Sc2RuIn in P4/mmm, at 6 GPa | HSE06 hybrid DFT | V/N 18.3 Å^3/atom [experiment: Sc2RuIn (P4/mmm) at ambient pressure: volume = 19.23 Å³/atom (293 K, diffraction)]
α-Ge, at 3 GPa | vdW-DF-cx | V/N 22.0 Å^3/atom [experiment: Ge (Fd-3m) at ambient pressure: volume = 22.64 Å³/atom (298 K, diffraction)]